Calculated properties

Task: estimate the r²SCAN+D4 result for Li5CuI3Br3 [P31m, trigonal].
Answer: volume 28 Å³/atom

Q: What does DFT (r2SCAN) give for Zn2AlTaN4 [I-4, tetragonal]?
A: The volume is 12 Å³/atom.

Q: What does rev-vdW-DF2 give for SnBrF3 [P4/nmm, tetragonal]?
A: The volume is 20 Å³/atom.

As measured, NiP (Pbca) has a volume of 12.72 Å³/atom (diffraction).
Q: What does r²SCAN+rVV10 give for NiP [Pbca, orthorhombic]?
A: The volume is 12 Å³/atom.

Experimentally, Fe3Si (Fm-3m) has a volume of 11.24 Å³/atom (diffraction).
Task: estimate the DFT (PBE) result for Fe3Si [Pm-3m].
Answer: volume 11 Å³/atom

Q: What does DFT (r2SCAN) give for Na3H2 [Pm-3m]?
A: The volume is 20 Å³/atom.

Q: What does DFT (r2SCAN) give for Ca2ScO3 [C2/m]?
A: The volume is 13 Å³/atom.

Q: What does DFT (r2SCAN) give for La2(CN2)3 [R-3c, rhombohedral]?
A: The volume is 19 Å³/atom.

Q: What does DFT (r2SCAN) give for NaB2AsO6 [R-3, rhombohedral]?
A: The volume is 10 Å³/atom.

Q: What does r²SCAN+rVV10 give for K5Sb4 [C2/m]?
A: The volume is 39 Å³/atom.

Task: estimate the DFT (r2SCAN) result for LiCu2VSe4 [P-42m].
Answer: volume 24 Å³/atom

Q: What does rev-vdW-DF2 give for RbNaSn2P2 [P-3m1]?
A: The volume is 28 Å³/atom.

Task: estimate the r²SCAN+rVV10 result for Rb2SiSb2 [Ibam, orthorhombic].
Answer: volume 38 Å³/atom

Q: What does r²SCAN+rVV10 give for SnP2S6 [R3]?
A: The volume is 23 Å³/atom.

Q: What does r²SCAN+rVV10 give for Rb3(NO2)Br2 [P1]?
A: The volume is 30 Å³/atom.

Task: estimate the r²SCAN+rVV10 result for CsAgBrCl [P4/nmm, tetragonal].
Answer: volume 32 Å³/atom